Simulation summary

1. Cu2 Fe1 Pd3 (Cmmm, orthorhombic): r2SCAN + spin-orbit coupling μ_orb of Fe (spins ∥ c) 0.056 μ_B, orbital magnetic moment of iron with spins along the a axis 0.046 μ_B
2. Au1 O1 Ti2 (Cmcm, orthorhombic): r2SCAN principal EFG component V_zz at the Au site 22.1 ×10²¹ V/m², asymmetry parameter of the electric field gradient at Au 0.28, magnitude of the Au quadrupole coupling constant 292 MHz, position of the highest-frequency peak in the gold NQR spectrum 148 MHz
3. Co1 Ni5 Pt6 (Cmmm, orthorhombic): r2SCAN average QTAIM atomic volume of Co 9.7 Å³, average QTAIM atomic volume of Ni 9.9 Å³, average QTAIM atomic volume of Pt 16.5 Å³
4. Pd1 Si2 Y3 (Pnma, orthorhombic): r2SCAN Drude plasma frequency 1.20 eV, √⟨v_F²⟩ 1.71 ×10⁵ m/s, resistivity–mean free path product (ρλ) 64.5 ×10⁻¹⁶ Ω m², lowest free-carrier plasma energy 0.93 eV, highest plasma frequency ω_p in any direction 1.54 eV, resistivity × MFP along the best axis 45.1 ×10⁻¹⁶ Ω m²
5. Ba5 Bi2 O1 Te1 (P4/mmm, tetragonal): HSE06 + spin-orbit coupling σ_aa/τ at zero doping and T = 300 K 0.00076 ×10¹⁸ per Ω m s, σ_aa/τ at zero doping and T = 600 K 0.090 ×10¹⁸ per Ω m s, σ_aa/τ at zero doping and T = 900 K 0.55 ×10¹⁸ per Ω m s, c-axis electrical conductivity per relaxation time σ/τ of the undoped material at room temperature 6.7e-05 ×10¹⁸ per Ω m s, c-axis electrical conductivity per relaxation time σ/τ of the undoped material at 600 K 0.0077 ×10¹⁸ per Ω m s, c-axis electrical conductivity per relaxation time σ/τ of the undoped material at 900 K 0.051 ×10¹⁸ per Ω m s
6. Cu1 F1 Nb2 O6 Sr1 (I-4m2, tetragonal): HSE06 + spin-orbit coupling σ_aa/τ at zero doping and T = 600 K 0.00014 ×10¹⁸ per Ω m s
7. HgBr2 (P-3m1): r2SCAN+rVV10 principal EFG component V_zz at the Hg site 1.39 ×10²¹ V/m², asymmetry parameter of the electric field gradient at Hg 0.00, magnitude of the Hg quadrupole coupling constant 13.0 MHz, position of the highest-frequency peak in the mercury NQR spectrum 6.52 MHz
8. BaIrIn4 (Pmma), 193Ir Mössbauer spectrum: r2SCAN Mössbauer quadrupole splitting of iridium -0.35 mm/s, principal EFG component V_zz at the Ir site -2.03 ×10²¹ V/m², asymmetry parameter of the electric field gradient at Ir 0.86
9. Al1 Au1 N2 Zr4 (P-6m2, hexagonal): r2SCAN principal EFG component V_zz at the Au site -51.2 ×10²¹ V/m², asymmetry parameter of the electric field gradient at Au 0.00, magnitude of the Au quadrupole coupling constant 677 MHz, position of the highest-frequency peak in the gold NQR spectrum 338 MHz
10. Cd2 Hg1 Se3 (Cc, monoclinic): r2SCAN+rVV10 Hg root mean square displacement (1D RMSD) at 0 K 0.049 Å, Cd root mean square displacement (1D RMSD) at 0 K 0.049 Å, Se root mean square displacement (1D RMSD) at 0 K 0.047 Å
11. C (Fd-3m), As on C's site next to Ge on C's site: r2SCAN complex binding energy for As_C^0 + Ge_C^0 -> (As_C-Ge_C)^0 (positive if bound) -1.94 eV
12. AgInW2O8 (P2/c), In on W's site, in the growth that favours it most: r2SCAN with HSE06 band edges (remark: further charges may be stable) formation energy at the VBM for charge state -1 4.82 eV, formation energy at the VBM for charge state -2 6.14 eV, formation energy at the VBM for charge state -3 8.79 eV
13. Rb2MgCrF6 (I4/mmm): HSE06 theoretical band gap E_g 4.44 eV
14. CaZnOS (P63mc), holes: HSE06 + spin-orbit coupling Seebeck coefficient S at room temperature and doping concentration 1e+18 cm⁻³ 542 μV/K, Seebeck coefficient S at room temperature and doping concentration 1e+19 cm⁻³ 349 μV/K, Seebeck coefficient S at room temperature and doping concentration 1e+20 cm⁻³ 180 μV/K, Seebeck coefficient S at room temperature and doping concentration 1e+21 cm⁻³ 58 μV/K
15. Cr1 Ga1 Ru2 (Fm-3m, cubic): r2SCAN + spin-orbit coupling μ_orb of Cr (spins ∥ c) 0.003 μ_B, orbital magnetic moment of chromium with spins along the a axis -0.004 μ_B
16. Cr1 Fe4 Ta5 (P4/mmm, tetragonal): r2SCAN + spin-orbit coupling MAE per unit volume 0.82 MJ/m³, magneto-crystalline anisotropy energy E_MCA 0.15 meV per magnetic atom, anisotropy field B_a 8.0 T, magnetic hardness parameter κ 3.92, upper bound on (BH)_max 13 kJ/m³
17. Co2Pt9Zn (P4/mmm): r2SCAN + spin-orbit coupling MAE per unit volume -0.71 MJ/m³, magneto-crystalline anisotropy energy E_MCA -0.39 meV per magnetic atom
18. Cu1 In1 La1 (P-62m, hexagonal), neutral In vacancy, at the In-rich extreme: r2SCAN (remark: ends as Cu on In's site beside a vacancy of Cu) ΔE_f 1.69 eV
19. N2 Sr1 Ti1 (P4/nmm, tetragonal), Cr at the Ti position, at the defect's most favorable μ limit: r2SCAN with HSE06 band edges (remark: further charges may be stable) formation energy at the VBM for charge state 0 0.85 eV
20. amorphous HfSiO4, interstitial Ag: HSE06 (remark: this method missed its lab check; a learned potential made the glass) spread (1σ) across sites of the vertical defect level above E_v for charge 0 to +1 0.78 eV, spread (1σ) across sites of the vertical defect level above E_v for charge 0 to -1 0.32 eV, spread (1σ) across sites of the vertical defect level above E_v for charge -1 to 0 0.86 eV
21. lithium iodide (Fm-3m, cubic): PBE0 (remark: without LO-TO splitting) highest optical phonon frequency at Γ 118 1/cm [measured: LiI (Fm-3m): highest zone-centre phonon = 144 cm⁻¹ (film, far-infrared transmission)]
22. In2TeS2 (I41md): r2SCAN+rVV10 In root mean square displacement (1D RMSD) at 298 K 0.140 Å, Te root mean square displacement (1D RMSD) at 298 K 0.173 Å, S root mean square displacement (1D RMSD) at 298 K 0.135 Å
23. Am1 Au4 (I4/mmm, tetragonal): r2SCAN principal EFG component V_zz at the Au site -16.1 ×10²¹ V/m², asymmetry parameter of the electric field gradient at Au 0.51, magnitude of the Au quadrupole coupling constant 213 MHz, position of the highest-frequency peak in the gold NQR spectrum 111 MHz
24. Mo1 Pt1 Ti3 (Cmcm, orthorhombic): r2SCAN principal EFG component V_zz at the Pt site 4.33 ×10²¹ V/m², asymmetry parameter of the electric field gradient at Pt 0.26
25. Au1 La4 Rh1 (P4/mcc, tetragonal): r2SCAN magnetic moment per atom 0.00 μB/atom
26. Co1 Si1 V2 (Ama2, orthorhombic): r2SCAN + spin-orbit coupling MAE per unit volume 0.10 MJ/m³, magneto-crystalline anisotropy energy E_MCA 0.030 meV per magnetic atom, anisotropy field B_a 1.1 T, magnetic hardness parameter κ 1.54, upper bound on (BH)_max 11 kJ/m³
27. Tl2Au2PuSe4 (C2/m), 197Au Mössbauer spectrum: r2SCAN+rVV10 Mössbauer quadrupole splitting of gold 0.76 mm/s, principal EFG component V_zz at the Au site 6.65 ×10²¹ V/m², asymmetry parameter of the electric field gradient at Au 0.68
28. Ga3 Mg2 Mn1 (Cmcm, orthorhombic): r2SCAN + spin-orbit coupling MAE per unit volume 0.038 MJ/m³, magneto-crystalline anisotropy energy E_MCA 0.024 meV per magnetic atom
29. Ni1 Pt5 (C2/m, monoclinic): r2SCAN + spin-orbit coupling nickel orbital moment m_orb for the [0.56 0 1] spin direction 0.027 μ_B, orbital moment μ_L of Ni for b-axis magnetisation -0.002 μ_B
30. O8 Sr1 Tc2 (R-3, rhombohedral), at a temperature of 300 K: r2SCAN lattice contribution to the thermal conductivity 1.5 W/(m·K), lattice thermal conductivity at a grain size of 100 nm 1.3 W/(m·K), lattice thermal diffusivity α_L 0.78 mm²/s, anharmonic linewidth/frequency (heat-capacity-weighted, %) 3.6
31. tetragonal strontium hafnate, Ni at the Hf position: r2SCAN with HSE06 band edges (remark: further charges may be stable; The perfect crystal gains by a distortion that a defect or a carrier set off in another calculation, so it is probably unstable at 0 K, and these numbers are for the undistorted form) (2-/3-) defect level below the bottom of the conduction band 0.03 eV
32. HfMo2O8 (P-31c), interstitial Mo, in the growth that favours it most: r2SCAN+rVV10 with HSE06 band edges formation energy at the VBM for charge state +6 -10.64 eV, formation energy at the VBM for charge state +5 -9.66 eV, formation energy at the VBM for charge state +4 -8.10 eV, formation energy at the VBM for charge state +3 -6.05 eV, formation energy at the VBM for charge state +2 -2.26 eV